Benchmark for 5H-BaVO3

Lattice constant c: expt.: 11.463 Å (5-layer polytype, powder, Guinier XRD) | calculated: r2SCAN meta-GGA 11.35 Å
Lattice constant a: expt.: 5.665 Å (5-layer polytype, powder, Guinier XRD) | calculated: r2SCAN meta-GGA 5.651 Å